Simulation summary

B1 AlN by DFT-PBEsol (remark: doubtful) → total energy per atom referenced to the wurtzite (B4) structure 92.79 meV atom⁻¹
tetragonal Li4NaF5 [I4/mmm] by DFT-PBEsol → G_VRH 42.86 GPa, Hill-averaged Young's modulus 104.6 GPa, elastic modulus C11 117.5 GPa, elastic modulus C12 30.44 GPa, elastic modulus C13 36.17 GPa
hexagonal BN [P-6m2], at 4 GPa by HSE06@PBE → calculated VBM–CBM gap 5.61 eV; vs experiment: BN (P-6m2) at ambient pressure: optical gap = 6.04 eV (deep-UV cryogenic micro-photoluminescence of the exciton)
monoclinic HfTiNb2Si4 [Pm], -0.75% biaxial strain in the (100) plane by DFT-PBEsol → average volume per atom 15.2 Å3/atom
zeta-Nb2O5 by DFT (r2SCAN) → volumetric mass density 5.225 g/cm^3, mean NN distance 1.859 Å, lattice parameter along the a axis 12.80 Å, b 4.891 Å, c lattice constant 5.577 Å, β (conventional cell) 104.5 °; vs experiment: density = 5.29 g/cm³ (B, X-ray), a = 12.73 Å (crystal structure determination, on the paper's own axes)
Ga6AlP7 [R3m] by DFT-PBE → orientationally averaged effective hole mass (harmonic average) 0.223 m_e
Hf2ZrNbSe8 [P-4m2] by MACE-MPA-0 (machine-learned potential) → lowest q = 0 optical phonon frequency ν_opt (minus sign if imaginary) -34.42 cm⁻¹
orthorhombic Ta2WMoSe8 [Pmm2], +3.6% biaxial strain in the (010) plane by r2SCAN+rVV10 (remark: doubtful) → density of states within about 0.4 eV of the Fermi energy 0.421 states/eV per atom
monoclinic ZrNbO4 [P2_1] by MACE-MPA-0 (machine-learned potential) → lowest q = 0 optical phonon frequency ν_opt (minus sign if imaginary) 103.3 cm⁻¹
hexagonal Ru5Ir [P-6m2], +2.4% uniaxial strain along [1-100] by DFT (LDA) (remark: doubtful: the k-mesh, or the interpolation on it, may be too coarse) → density of states within about 0.2 eV of the Fermi energy 0.814 states/eV per atom
luzonite Ga3AlAs4 [P-43m], at 6 GPa by hybrid DFT (HSE06) → calculated VBM–CBM gap 1.95 eV; vs experiment: Ga0.75Al0.25As (alloy, F-43m): band gap = 1.81 eV (film, 300 K, direct, reflectivity)
monoclinic GaAl2BP4 [Pm] by DFT-PBE → volumetric mass density 2.921 g/cm^3, mean NN distance 2.189 Å, lattice parameter along the a axis 6.126 Å, b 3.685 Å, c lattice constant 6.506 Å, β (conventional cell) 90.03 °
Ti3Ni3Al2 [Pm], -1% uniaxial strain along [001] by DFT-PBEsol → lattice parameter along the a axis 5.073 Å, b 4.182 Å, c lattice constant 5.248 Å, volumetric mass density 5.866 g/cm^3, mean NN distance 2.504 Å, min. Ti–1NN distance 2.493 Å
tetragonal GeSiO4 [I-4], +1.5% biaxial strain in the (001) plane by HSE06@PBE → calculated VBM–CBM gap 6.49 eV
trigonal Sb4SeS [P-3m1], on the lattice of Bi4SeS by optB88-vdW (remark: doubtful) → density of states within about 0.4 eV of the Fermi energy 0.482 states/eV per atom
trigonal ZrSi3C4 [P3m1] by revPBE → orientationally averaged effective hole mass (harmonic average) 2.099 m_e